DFT results

InGaS2 in R3m was studied in PBEsol+D3(BJ), where its computed band-gap energy equals 0.97 eV.
Mg3MnTe4 in P-4m2 (+2.25% biaxial strain in the (001) plane) was studied in LDA, where its computed band-gap energy equals 1.57 eV.
Hf₃W₃Zn₄ in Amm2 was studied in LDA, where its computed band-gap energy equals 0.00 eV.
Within optB88-vdW, ordered SnS₀.₅Se₀.₂₅Te₀.₂₅ in C2/m (+1% biaxial strain in the (100) plane) is found to have a computed band-gap energy of 0.00 eV.
Within PBE+D3, chalcopyrite MgP₂Si (-1.5% biaxial strain in the (001) plane) is found to have a computed band-gap energy of 1.55 eV. Experimentally, unstrained MgP2Si (chalcopyrite, I-42d) has a band gap of 2.03 eV (298 K, pseudodirect, E perpendicular to c, photoconductivity).
h-BN in P6₃/mmc (at 0.5 GPa) was studied in GFN1-xTB (tight binding), where its computed band-gap energy equals 3.18 eV. As measured, BN (hexagonal, P63/mmc) at ambient pressure has a band gap of 6.0 eV (direct).
GaP was studied in HSEsol, where its computed band-gap energy equals 2.26 eV. Measurements on GaP (F-43m) find a band gap of 2.24 eV (300 K).
Sc3Ga2AlN6 in Cm (+1.6% biaxial strain in the (100) plane) was studied in r²SCAN, where its computed band-gap energy equals 2.67 eV.
Within GGA-PBEsol, ZnSe in P63mc (on the lattice of ZnS) is found to have a computed band-gap energy of 1.72 eV. In the lab, unstrained ZnSe (wurtzite, P63mc) shows a band gap of 2.8 eV.
Within HSE06@PBE, BaO₆PbSn₂ in P4/mmm is found to have a computed band-gap energy of 2.85 eV.
ScTlSe2 in R-3m (-3.6% uniaxial strain along [0001], other dimensions held) was studied in GGA-PBEsol (remark: doubtful: the gap is so narrow that the bands may be crossed or inverted), where its computed band-gap energy equals 0.04 eV.
Within HSE06, an ultrathin sheet of ReS₄V (+2% biaxial strain in its plane) is found to have a computed band-gap energy of 1.27 eV.
Within HSE06@PBE, Al2SeS in Pmn21 is found to have a computed band-gap energy of 2.47 eV.
Within AM05, AsBGaSb in Pmm2 (+3% uniaxial strain along [100]) is found to have a computed band-gap energy of 0.00 eV.
Within LDA, MnSe in P63/mmc (-0.5% uniaxial strain along [0001]) is found to have a computed band-gap energy of 0.00 eV. Experiment gives unstrained MnSe (NaCl type, Fm-3m) a band gap of 2.5 eV.
CHfN₃Ti₃ in Amm2 (on the lattice of HfZr3CN3) was studied in r²SCAN, where its computed band-gap energy equals 0.00 eV.
In2PAs in P3m1 was studied in HSE06, where its computed band-gap energy equals 0.61 eV.
Al₂As₃Ga in P3m1 was studied in PBEsol0, where its computed band-gap energy equals 2.56 eV.
HfZrN2 in P4/mmm was studied in PBEsol+SOC, where its computed band-gap energy equals 0.00 eV.
Within r2SCAN+rVV10, ordered Hf₀.₇₅Zr₀.₂₅S₁.₅Se₀.₅ in Pm (+3% biaxial strain in the (001) plane) is found to have a computed band-gap energy of 0.97 eV.
HfS₄Sn in P3̄m1 (on the lattice of SnPtS4) was studied in HSEsol, where its computed band-gap energy equals 0.95 eV.
Within HSE06@PBE, rhombohedral double perovskite Ba₂BiO₆Ta (+2.4% biaxial strain in the (10-10) plane, other dimensions held) (remark: doubtful: the cells may differ in a second way, such as a distortion that only some of them made, so their differences needn't come from the stated change) is found to have a computed band-gap energy of 3.71 eV. In experiments on Ba2BiO6Ta (R-3), the band gap is 3.2 eV (film, 40 nm, optical absorption).
Within HSE06@PBE, F₂O₂W in Pmc2₁ (+2% biaxial strain in the (100) plane) is found to have a computed band-gap energy of 4.08 eV.
Within HSE06, Al₃B₅N₈ in Amm2 (at 4 GPa) is found to have a computed band-gap energy of 4.12 eV.